{"compound": "Cd2ZnTe3", "space_group": "Cc", "system": "Cu substituting for Cd (site 1 of 2), 1 in 12", "method": "r2SCAN meta-GGA", "computed widest DOS gap near the Fermi level E_F [eV]": 1.244, "computed gap between the highest occupied and lowest unoccupied levels [eV]": 0.000}
{"compound": "V3Zn2N", "space_group": "P4132", "system": "neutral Zn-on-V antisite, 24-atom cell, from the pure elements", "method": "r2SCAN meta-GGA", "formation enthalpy [eV]": 2.3}
{"compound": "Mg2ScAu4Al", "space_group": "R-3m", "system": "neutral Sc-on-Mg antisite defect (Sc_Mg), 32-atom cell, from the pure elements", "method": "HSE06 hybrid DFT", "remark": "doubtful: it includes the strain energy of another functional's geometry", "formation enthalpy [eV]": -0.6}
{"compound": "Ti4IrAu", "space_group": "P4/mmm", "method": "r2SCAN meta-GGA", "a [Å]": 3.038, "length of lattice vector c [Å]": 10.50}
{"compound": "CrGe2", "space_group": "Pnma", "method": "HSE06 hybrid DFT", "remark": "doubtful: it includes the strain energy of another functional's geometry", "formation energy from the elements [eV atom⁻¹]": 0.3}
{"compound": "Ca2Mn2O2SSe", "space_group": "P1", "system": "neutral vacant Se site (Va_Se), 32-atom cell, from the pure elements", "method": "r2SCAN+rVV10", "remark": "doubtful: it includes the strain energy of another functional's geometry", "formation enthalpy [eV]": 4.2}
{"compound": "Ga2MnWO8", "space_group": "Cmmm", "system": "neutral vacant O site (Va_O) (next to 2 Ga and 1 W), 24-atom cell", "method": "r2SCAN meta-GGA", "mean outward NN displacement Δr around the defect [Å]": 0.222, "largest displacement of a host atom [Å]": 0.355}
{"compound": "La3Cu", "space_group": "P4/mmm", "method": "HLE17", "electronic DOS in a window of about ±0.2 eV centered on the Fermi energy [states/eV per atom]": 2.435, "average Fermi velocity [10⁵ m/s]": 1.789}
{"compound": "Cs2RbTcO4", "space_group": "I-42m", "method": "vdW-DF2", "remark": "doubtful: it includes the strain energy of another functional's geometry", "formation energy from the elements [eV atom⁻¹]": -1.9}
{"compound": "MgZn4O5", "space_group": "R3m", "method": "GW (G0W0 from r2SCAN)", "computed widest DOS gap near the Fermi level E_F [eV]": 2.632, "computed gap between the highest occupied and lowest unoccupied levels [eV]": 2.632, "expt.": "Mg0.2Zn0.8O (wurtzite, P63mc): band gap = 3.58 eV (film, 300 K, UV-Vis transmittance and reflectance)"}
{"compound": "Ni3Si", "space_group": "Pm-3m", "system": "Rh substituting for Ni, 1 in 24", "method": "r2SCAN meta-GGA", "electronic DOS in a window of about ±0.4 eV centered on the Fermi energy [states/eV per atom]": 0.643}
{"compound": "Ru2CuAl3(010)", "space_group": "Cmmm", "system": "6.2 Å film", "method": "DFT (PBEsol)", "electronic DOS in a window of about ±0.2 eV centered on the Fermi energy [states/eV per atom]": 0.442}
{"compound": "UCu2Si2", "space_group": "I4/mmm", "system": "Sr replacing U (Sr_U), 1 in 5", "method": "HSE06 hybrid DFT", "electronic DOS in a window of about ±0.4 eV centered on the Fermi energy [states/eV per atom]": 0.252, "spin polarization around the Fermi energy [%]": 28.87, "total spin moment per cell [μ_B]": 9.435, "highest spin moment of any atom [μ_B]": 2.201}
{"compound": "SrIrCuO5", "space_group": "C2/c", "method": "HSE06 hybrid DFT", "remark": "doubtful", "computed band gap E_g [eV]": 0.6}
{"compound": "ScTaO4(100)", "space_group": "Pmn21", "system": "7.8 Å film", "method": "rMS-RPBEl", "electron affinity χ [eV]": 2.4}
{"compound": "PdAg3(100)", "space_group": "Pmmn", "system": "7.0 Å film", "method": "HSE06 hybrid DFT", "remark": "doubtful: it includes the strain energy of another functional's geometry", "γ_surf [J m-2]": 0.9}
{"compound": "AgGe2As3", "space_group": "Cc", "system": "(010) surface, 6.1 Å film", "method": "r2SCAN meta-GGA", "WF [eV]": 4.9}
{"compound": "Y3NiZn2Al3", "space_group": "P-62m", "method": "WC", "electronic DOS in a window of about ±0.4 eV centered on the Fermi energy [states/eV per atom]": 0.660}
{"compound": "Ge5Si2C", "space_group": "Cmm2", "method": "DFT (PBEsol)", "remark": "doubtful", "electronic DOS in a window of about ±0.4 eV centered on the Fermi energy [states/eV per atom]": 0.117}
{"compound": "TiIrAu", "space_group": "C2/m", "system": "Ag replacing Ir (Ag_Ir), 1 in 12", "method": "r2SCAN+rVV10", "electronic DOS in a window of about ±0.4 eV centered on the Fermi energy [states/eV per atom]": 0.511}
{"compound": "La3Ga4Cl", "space_group": "I4/mcm", "system": "Al replacing Ga (Al_Ga), 1 in 16", "method": "AM05", "remark": "doubtful: it includes the strain energy of another functional's geometry", "energy of substitution [eV]": 0.5}
{"compound": "Ba2Ga3Si(11-20)", "space_group": "P-6m2", "system": "4.3 Å film", "method": "GAM", "computed band gap E_g [eV]": 0.0}
{"compound": "TaNb4(001)", "space_group": "I4/m", "system": "9.8 Å film", "method": "r2SCAN+D3(BJ)-ATM", "WF [eV]": 3.6}
{"compound": "ScBi2SbTe6", "space_group": "Pm", "system": "atomically thin sheet, 1 layer", "method": "MGGAC", "remark": "doubtful", "electron affinity χ [eV]": 4.4}